When Hg<sub>2</sub>MgSeTe<sub>2</sub> in P3m1, no. 156 is calculated with PET-MAD-S 1.6 (machine-learned potential), the elastic constant C44 is 6.90 GPa, the Poisson's ratio (Hill average) is 0.395, the longitudinal speed of sound in a polycrystal is 2.837 km/s, the transverse speed of sound in a polycrystal is 1.183 km/s and the elastic Debye temperature is 124.5 K.
When ordered Sn<sub>0.5</sub>Ge<sub>0.5</sub>Se in R-3m, no. 166 is calculated with rVV10, the volume is 26.2 Å³/atom.
When Zn<sub>3</sub>HgSe<sub>2</sub>Te<sub>2</sub> in Pmm2, no. 25 (uniaxially strained by +0.5% along [100]) is calculated with PBE0@PBE, the theoretical band gap is 1.93 eV.
We ran PET-OMat-S (machine-learned potential) on ordered Al<sub>1.5</sub>Ga<sub>0.5</sub>O<sub>3</sub> in R3, no. 146 and found that its volume is 9.1 Å³/atom.
We ran BLYP+D3 on rutile GeO2 in P42/mnm (at 8 GPa) and found that its hole mass (harmonic mean over directions) is 1.341 m_e, its elastic constant C11 is 187.7 GPa, its elastic constant C12 is 302.2 GPa, its elastic constant C13 is 165.1 GPa and its elastic constant C33 is 507.8 GPa. In experiments on GeO2 (P42/mnm) at ambient pressure, the C11 is 337.2 GPa (single crystal, ultrasonics), the C12 is 188.2 GPa (single crystal, ultrasonics) and the C33 is 599.4 GPa (single crystal, ultrasonics). In experiments on GeO2 (rutile structure, P42/mnm) at ambient pressure, the C13 is 187.4 GPa (298 K).
We ran DFT-PBE on W<sub>3</sub>NbO<sub>8</sub> in P2/m, no. 10 and found that its density is 9.312 g/cm³, its mean distance to the nearest neighbour is 1.995 Å, its lattice constant a is 5.005 Å, its lattice constant b is 2.748 Å, its lattice constant c is 10.01 Å and its β of the conventional cell is 90.21 °.
We ran PBE+D3(BJ) on indium nitride in P-6m2, no. 187 (initial space group P-6m2) and found that its density is 6.756 g/cm³, its mean distance to the nearest neighbour is 2.098 Å, its lattice constant a is 3.634 Å, its lattice constant c is 5.537 Å and its shortest distance from In to another atom is 2.098 Å. Experimentally, InN (hexagonal, P63mc) has a density of 6.88 g/cm³ (298 K).
We ran DFT-r2SCAN on Ga<sub>3</sub>PSb<sub>2</sub> in Imm2, no. 44 ((010) biaxial strain, ε = -1.2%) and found that its lattice constant a is 4.127 Å, its lattice constant b is 12.60 Å, its lattice constant c is 5.822 Å, its density is 5.307 g/cm³, its mean distance to the nearest neighbour is 2.450 Å and its shortest distance from Ga to its first shell of neighbours is 2.358 Å.